* FeCrO(PO4) (Pnnm): r2SCAN+U cell volume per atom 12.2 Å^3/atom
* Sn6SiO8 (P63mc): r2SCAN heat of formation -1.68 eV/atom
* holmium oxytelluride (I4/mmm, tetragonal): r2SCAN+rVV10 elastic shear modulus 49 GPa, elastic modulus (E) 124 GPa
* Ca2GaTaO6(111) surface (P21/c, monoclinic): r2SCAN γ_surf 1.50 J m⁻²
* Pt3AgSn4 (P63/mmc), (10-10) surface: r2SCAN+rVV10 γ_surf 1.19 J m⁻²
* ScMoO3 (R-3, rhombohedral): r2SCAN+U elastic shear modulus 72 GPa, elastic modulus (E) 193 GPa
* TaNiSb2 (Pnma): r2SCAN mass density 10.66 g/cm³, E_hull (compound itself excluded from the hull) 170 meV per atom, cohesive energy per atom 4.52 eV/atom, electronic DOS g(EF) 0.40 per eV per atom
* sodium trititanate (P21/m, monoclinic): DD-r2SCANH offset of the lowest direct gap above the band gap computed with DD-r²SCANH 0.03 eV
* LiSbO2(010) surface (C2/c, monoclinic): r2SCAN ionisation energy 5.20 eV
* KPbBiTeO6 (P21, monoclinic): HSE06 calculated band-gap energy 2.83 eV
* Rh2Pd5Au6Hg2Cd12 (Cmmm), (010) surface: RPBE ΔE_O (RPBE) 2.65 eV, OOH adsorption energy using the revised PBE functional of Hammer, Hansen and Nørskov 4.12 eV, difference in adsorption energy (O minus OOH) calculated with the RPBE functional -1.47 eV
* CdAl12Sn5O24(10-1) surface (Pm, monoclinic): r2SCAN (remark: may be polar) γ_surf 1.07 J m⁻²
* BaTm2Te4 (Pnma): r2SCAN+rVV10 (remark: 4f moments left out) net magnetic moment μ 0.00 μ_B/atom
* HfV2(11-20) surface (P63/mmc, hexagonal): r2SCAN γ_surf 2.11 J m⁻²
* 1T-Sc2CCl2: r2SCAN cell volume per atom 18.7 Å^3/atom
* WAsPSe2 (P3m1, trigonal): G0W0@r2SCAN (with r2SCAN's spin-orbit coupling added) calculated spin-orbit-corrected G0W0 minimum direct gap 1.49 eV, calculated energy of the minimum direct gap above Eg in G₀W₀ with SO coupling 0.26 eV
* GaAlN2 (P-4m2): HSE06 calculated Eg^dir 3.65 eV, calculated band-gap energy (incl. SOC) 3.65 eV, mass density 4.76 g/cm³, E_hull (compound itself excluded from the hull) 22 meV per atom
* thallium chloride (Pnma, orthorhombic): r2SCAN+rVV10 cell volume per atom 29.6 Å^3/atom [measured: TlCl (Pm-3m): volume = 29.68 Å³/atom (diffraction)]
* Be2GaPN4 (Pmn21), (010) surface: r2SCAN ionisation energy 6.34 eV
* Hf4Ti3In2PbB6N2 (P3m1, trigonal): r2SCAN heat of formation -1.01 eV/atom
* AgCuInGaS4 (I-4): HSE06 calculated Eg^dir 1.63 eV
* Ti8N7 (Fm-3m, cubic): r2SCAN elastic shear modulus 153 GPa, elastic modulus (E) 386 GPa
* Li2PdH2 (I4/mmm, tetragonal): r2SCAN heat of formation -0.46 eV/atom
* CsRh2Sb2 (I4/mmm, tetragonal): r2SCAN+rVV10 heat of formation -0.56 eV/atom
* LaGaTe2 (P21/m): r2SCANh net magnetic moment μ 0.00 μ_B/atom
* NbFeSi2 (Pbam, orthorhombic): r2SCAN elastic shear modulus 125 GPa, elastic modulus (E) 303 GPa
* Ba2AgTaO5 (Cmcm): r2SCAN elastic shear modulus 39 GPa, elastic modulus (E) 105 GPa
* NiPtCuIn(111) surface (Pmmm, orthorhombic), sites: 2: the study of adsorption in the RPA (on RPBE's orbitals and structures) RPA energy of CO bound to a single surface atom minus that at its lowest-energy other site -0.11 eV
* PaVO5 (Pba2), (110) surface: r2SCAN ionisation energy 7.99 eV
* TiNbC2 (I41/amd, tetragonal): r2SCAN net magnetic moment μ 0.00 μ_B/atom
* OsAs2Se (P21/c, monoclinic): HSE06 calculated band-gap energy 0.40 eV
* Be2TeSe (I-42d), (102) surface: r2SCAN+rVV10 γ_surf 0.62 J m⁻²